Computed values

Q: What does hybrid DFT (HSE06) give for ScRhS (space group F-43m)?
A: The V/N is 16.9 Å3/atom.

Task: estimate the DFT-PBEsol result for Ta3Rh5 (space group Cmmm).
Answer: V/N 14.9 Å3/atom

Task: estimate the rSCAN result for zinc-blende AlAs (space group F-43m) (-0.75% biaxial strain in the (110) plane).
Answer: V/N 22.6 Å3/atom
When unstrained AlAs (F-43m) is measured, the volume is 22.67 Å³/atom (diffraction).

Task: estimate the DFT (r2SCAN) result for Cu3Au-type MnNi3.
Answer: V/N 11.2 Å3/atom
Experiment gives MnNi3 (Pm-3m) a volume of 11.60 Å³/atom (diffraction).

Task: estimate the DFT-PBEsol result for TaRuN2 (space group Pmm2).
Answer: V/N 10.6 Å3/atom

Q: What does DFT (r2SCAN) give for Cu2HgSnS2Se2 (space group C2)?
A: The V/N is 23.0 Å3/atom.

Task: estimate the DFT-PBEsol result for Pt2Si (space group I4/mmm) (+2.4% biaxial strain in the (100) plane).
Answer: V/N 15.6 Å3/atom
Experimentally, unstrained Pt2Si (I4/mmm) has a volume of 15.49 Å³/atom (diffraction).

Q: What does DFT (r2SCAN) give for SrC2-I?
A: The V/N is 19.1 Å3/atom.
Experiment gives it a volume of 19.09 Å³/atom (diffraction).